According to DFT (PBEsol), the In₄NP₂As(010) surface [Cm] (4.0 Å thick) has an E_surf of 0.5 J/m^2.
At the CAM-B3LYP level, chromium at the bismuth position (6-fold site) in BiO₂ [P1̄] (substitution level 1/12) shows a calculated largest energy gap near the Fermi level of 4.750 eV, a calculated energy gap between occupied and unoccupied states of 4.750 eV, a net spin magnetic moment per cell of 1 Bohr magnetons and a maximum local spin moment of 0.956 Bohr magnetons. Experiment gives undoped BiO2 (monoclinic, C2/c) an optical gap of 2.0 eV (powder, UV-Vis diffuse reflectance).
According to HISS, a neutral Ni vacancy in Pd3Ni [P4/mmm] (32-atom cell) (remark: doubtful: the run may have ended in a false, metastable or unconverged electronic or spin state) has a net spin magnetic moment per cell of 14.43 Bohr magnetons and a maximum local spin moment of 1.481 Bohr magnetons.
According to DFT (LDA), GeS [P6₃mc] has a volume per atom of 20 Å3/atom. In experiments on GeS (Pnma), the volume is 20.48 Å³/atom (diffraction).
According to rigid-ion Morse (force field), the CaGeO₃(112̄0) surface [R3̄] (7.7 Å thick) has an E_surf of 1.4 J/m^2.
According to HISS, a neutral arsenic vacancy defect in Cs₂Sr₂AsBi [P4mm] (calculated in a cell of 24 atoms) has a calculated largest energy gap near the Fermi level of 0.815 eV, a net spin magnetic moment per cell of 1 Bohr magnetons and a maximum local spin moment of 0.052 Bohr magnetons.
At the mBEEF level, the Sc₂FePt(110) surface [P4/mmm] (4.5 Å thick) (remark: doubtful: it includes the strain energy of another functional's geometry) shows an E_surf of 1.7 J/m^2.
At the DFT (LDA) level, a neutral barium vacancy defect in BaCu₂InS₄ [I4̄2m] (32-atom cell, μ_i = μ_i(pure element)) (remark: doubtful: it includes the strain energy of another functional's geometry) shows an E_f of 7.4 eV.
According to DFT (r2SCAN), the FrNa₂Bi(100) surface [Pmmn] (8.2 Å thick) (remark: doubtful: the gap is so narrow that the bands may be crossed or inverted) has a calculated bandgap of 0.1 eV.
According to PET-OMat-S (machine-learned potential), VCo₂Si₃ [R3m] has a modulus of rigidity (Hill average) of 74.25 GPa, a VRH-averaged elastic modulus E of 194.3 GPa, a single-crystal elastic constant C11 of 262.4 GPa, a single-crystal elastic constant C12 of 119.7 GPa, a single-crystal elastic constant C13 of 122.8 GPa and a single-crystal elastic constant C33 of 263.5 GPa.
According to v2-sregTM, ZrN [P6̄2m] has an electronic density of states near the Fermi level (within about 0.4 eV) of 0.581 states/eV per atom.
At the DFT (PBEsol) level, a neutral vanadium vacancy defect (site 1 of 2) in TiV₅Sb₂ [P4̄m2] (32-atom cell, μ_i = μ_i(pure element)) shows an E_f of 1.6 eV.
According to r2SCAN+D3(BJ), Sb₁₂P₂Se₁₄Te₇ [P1] (middle pair) has a pair binding energy (negative = bound) of 0.032 eV.
At the DD-PBE0 level, Ge₇S₂Se₂Te₃ [Cm] shows a calculated largest energy gap near the Fermi level of 0.483 eV and a calculated energy gap between occupied and unoccupied states of 0.483 eV.
According to hybrid DFT (HSE06), ordered In₀.₂₅Ga₀.₇₅As₀.₅Sb₀.₅ [P4̄m2] has a lattice parameter a of 4.251 Å, a c lattice constant of 12.05 Å, a density ρ of 5.471 g/cc, a mean nearest-neighbor separation of 2.575 Å and an average distance from As to its 4 nearest neighbors of 2.577 Å.
At the HSE06+D3 level, a sheet of VTe2H [R3m] (2 layers) shows a cleavage energy of 0.4 J/m^2.
At the DFT (PBEsol) level, the RhIn₂(111) surface [Fm3̄m] (3.6 Å thick) shows a vacuum work function of 4.3 eV.
At the optPBE-vdW level, the ZrCuGeAs(100) surface [P4/nmm] (7.4 Å thick) shows an electronic density of states near the Fermi level (within about 0.2 eV) of 0.549 states/eV per atom.
According to PET-MAD-S 1.6+D3(BJ) (machine-learned potential), Sn₃S₅Se [Cm] has a ΔE_f of -0.6 eV atom⁻¹.
At the PBE0 level, zinc at the cadmium position in Cd₂HgS₂Te [I4̄m2] (substitution level 1/10) shows a calculated largest energy gap near the Fermi level of 1.613 eV and a calculated energy gap between occupied and unoccupied states of 1.613 eV.
At the hybrid DFT (HSE06) level, gallium at the copper position in Pd₆AuCu₂Sn₃ [Pmmm] (with 25% gallium) shows an electronic density of states near the Fermi level (within about 0.4 eV) of 0.329 states/eV per atom.
At the DFT (r2SCAN) level, ordered LiBa₀.₅Ca₀.₅Bi [C2/m] shows a volume per atom of 29 Å3/atom.
At the PBEsol+DMFT level, titanium at the manganese position in La₂MnIr₃P₄ [P4̄m2] (substitution level 1/4) shows a highest long-lived on-site d-electron moment in the paramagnetic (PM) phase of 3.115 Bohr magnetons and an instantaneous d-shell moment (maximum over sites) of 3.362 Bohr magnetons.
According to r2SCAN+SOC, a neutral Ti-on-W antisite in HfTiWGe6 [P2] (36-atom cell) has an electronic density of states near the Fermi level (within about 0.4 eV) of 0.302 states/eV per atom.
According to DFT (PBEsol), the Ti₂SnN(112̄0) surface [P6₃/mmc] (6.3 Å thick) has a vacuum work function of 3.8 eV.
According to DFT (r2SCAN), zinc at the aluminum position in ordered Ga₀.₇₅Al₀.₂₅P₀.₂₅As₀.₇₅ [Pmm2] (substitution level 1/4) (remark: doubtful) has a substitution energy of 1.2 eV.
According to hybrid DFT (HSE06), the (10-11) surface of Ge5Si [P-62m] (8.8 Å film, hydrogen-capped) has a valence band maximum below the vacuum level of 5.0 eV.
At the DFT (PBEsol) level, a neutral cobalt vacancy defect in TbCo₃B₂ [P6/mmm] (calculated in a cell of 36 atoms) shows an average nearest-neighbor outward relaxation at the defect site of -0.002 Å and a largest atomic shift in the host crystal of 0.044 Å.
According to DFT (r2SCAN), a neutral phosphorus vacancy defect (4-fold site) in Y₂Cu₂P₃ [P1̄] (28-atom cell, μ_i = μ_i(pure element)) has an E_f of 3.3 eV.
At the DFT (LDA) level, a neutral native zirconium interstitial in Zr₅Ge₂Sb [Fmmm] (calculated in a cell of 32 atoms) shows an electronic density of states near the Fermi level (within about 0.4 eV) of 0.767 states/eV per atom.
At the DFT (LDA) level, boron at the nitrogen position (next to 4 Ti and 2 Zr) in ordered Zr₀.₂₅Ti₀.₇₅N [I4/mmm] (substitution level 1/16) (remark: doubtful: it includes the strain energy of another functional's geometry) shows a substitution energy of 3.4 eV.
According to hybrid DFT (HSE06), cadmium at the gold position (5-fold site) in Ba₂Au₃CuAs₄ [C222] (substitution level 1/9) has a substitution energy of 0.2 eV.